PET-OMat-S (machine-learned potential) predicts that Ti2TaNbB8 in Pmmm has a volume of 8.9 Å3/atom. PET-OMat-S (machine-learned potential) predicts that alpha-quartz silica in P3_221 (biaxially strained by -1.5% in the (0001) plane) has a volume of 13.0 Å3/atom. Experimentally, unstrained SiO2 (P3221) has a volume of 12.57 Å³/atom (diffraction).